Calculated properties

1. wurtzite GaP [P6$_3$mc], at 1 GPa: WC calculated energy gap 1.30 eV; vs lab value: GaP (wurtzite, P63mc): band gap = 2.13 eV (nanostructure, 4 K)
2. La4RuIrAg2 [Pm]: HISS electronic DOS in a window of about ±0.4 eV centered on the Fermi energy 0.538 states/eV per atom
3. CdCaK$_2$Sb$_2$ [P$\bar{4}$m2]: PBEsol electron effective mass 0.11 m_0
4. YTiNb2Ge2 [P4mm]: HSEsol calculated energy gap 0.00 eV
5. Au$_2$Nb [I4/mmm]: LDA electronic DOS in a window of about ±0.2 eV centered on the Fermi energy 0.715 states/eV per atom, average v$_F$ 3.485 10⁵ m/s
6. AgSbS [Pnma]: PET-OMat-S (machine-learned potential) E$_f$ -0.10 eV atom⁻¹
7. PtRh [P4/mmm]: r²SCAN+rVV10 calculated energy gap 0.00 eV
8. Pb2SbAsO4I2 [Amm2]: HSE06 calculated energy gap 2.63 eV